First-principles data

[PBE+D4] hexagonal NaAuTe(11-20) surface in P6_3/mmc, 7.1 Å thick film: ionization energy = 4.99 eV
[DFT (LDA)] GaAs, (110) thin film, ~8 Å thick, outermost As replaced by N: ionization energy = 5.29 eV
[DFT (LDA)] m-ZrO2(0 1 0) surface, 10.4 Å thick film: ionization energy = 3.83 eV
[hybrid DFT (HSE06)] orthorhombic CsI3(0 0 1) surface in Pnma, 5.2 Å thick film: ionization energy = 6.85 eV
[PBE0@PBE] monoclinic PbZnS2(0 1 0) surface in Cm, 7.6 Å thick film (remark: doubtful: the cells may differ in a second way, such as a distortion that only some of them made, so their differences needn't come from the stated change): ionization energy = 6.16 eV
[DFT (LDA)] monoclinic Ge2AsP in Cm, atomically thin sheet, 2L (remark: doubtful): ionization energy = 5.09 eV
[DFT (LDA)] zinc-blende SnC in F-43m, (110) surface, 9.0 Å film, hydrogen-capped: ionization energy = 4.65 eV
[HSE06@PBE] fluorite CdF2(1 1 1) surface in Fm-3m, 12.7 Å thick film: ionization energy = 9.97 eV; vs measured: CdF2 (Fm-3m): ionisation energy 11.7 eV (photoemission threshold, UPS)
[PBE+D3(BJ)] wurtzite CdS(11-20) surface, 10.3 Å thick film: ionization energy = 6.04 eV; vs measured: CdS (P63mc): ionisation energy 7.21 eV
[HSE06@PBE] zinc-blende InP(1 1 0) surface, 10.4 Å thick film: ionization energy = 5.57 eV; vs measured: ionisation energy 5.77 eV (single crystal, (110) face, 1x1 surface)
[DFT-PBEsol] trigonal SrMg2FeH8(10-10) surface in P-3m1, 11.7 Å thick film (remark: doubtful): ionization energy = 3.89 eV
[HSE06@PBE] Ge2SSe, atomically thin sheet: ionization energy = 4.64 eV
[DFT (LDA)] trigonal MgZn2Te3(11-20) surface in P3m1, 6.5 Å thick film: ionization energy = 5.59 eV
[DFT-PBEsol] ZrSiO4 in I-4m2, (100) surface, 5.6 Å film: ionization energy = 5.91 eV
[SCAN] diamond cubic Si(1 1 0) surface, 5.8-Å-thick slab passivated with hydrogen: ionization energy = 5.06 eV
[optB88-vdW] cubic HgTe(1 1 0) surface in F-43m, 7.1 Å thick film: ionization energy = 5.14 eV; vs measured: HgTe (F-43m): ionisation energy 5.5 eV (photoelectric threshold)
[HSE06@PBE] Ga2AlPAs2 in I-4m2, (100) surface, 5.9 Å film: ionization energy = 5.61 eV
[rev-vdW-DF2] InSe in R3m, sheet, 2 layers: ionization energy = 5.78 eV
[DFT-PBEsol] monoclinic LiAgCo2O4(0 1 0) surface in C2/m, 5.7 Å thick film: ionization energy = 4.49 eV
[DFT (LDA)] Al2Ga3P5 in I-4m2, (100) surface, 5.8 Å film: ionization energy = 5.67 eV
[DFT-PBE] GeSe, atomically thin sheet: ionization energy = 4.54 eV
[revPBE+D3] cubic Mg3P2(1 1 1) surface in Pn-3m, 3.5 Å thick film: ionization energy = 3.86 eV
[DFT-PBE] monoclinic LiCoF4(0 1 0) surface in P2_1/c, 4.8 Å thick film (remark: not the ground state): ionization energy = 7.70 eV
[DFT-PBEsol] monoclinic Sc2TiSiO7(0 1 0) surface in Cm, 4.3 Å thick film: ionization energy = 5.34 eV
[HSE06@PBE] rhombohedral Ga2TeSe in R3m, atomically thin sheet, 3L (remark: doubtful): ionization energy = 5.64 eV
[DFT-PBE] AlHfN2F in P-6m2, (11-20) surface, 8.3 Å film: ionization energy = 3.96 eV
[hybrid DFT (HSE06)] trigonal K2PtSi2(11-20) surface in P-3m1, 5.7 Å thick film: ionization energy = 3.19 eV
[PBE0@PBE] BiSbI6 in P312, sheet, 1 layer: ionization energy = 6.99 eV
[DFT-PBEsol] wurtzite ZnO(10-10) surface in P6_3mc, 5.6 Å thick film: ionization energy = 5.90 eV; vs measured: ionisation energy 7.82 eV ((10-10) face)
[PBE0@PBE] Be3ZnO4 in Amm2, (010) surface, 6.8 Å film: ionization energy = 6.12 eV
[PBEsol+D3(BJ)] trigonal MgZnSe2(11-20) surface in P3m1, 8.3 Å thick film: ionization energy = 6.07 eV
[DFT (LDA)] tetragonal GeO2(0 0 1) surface, 5.8 Å thick film: ionization energy = 8.32 eV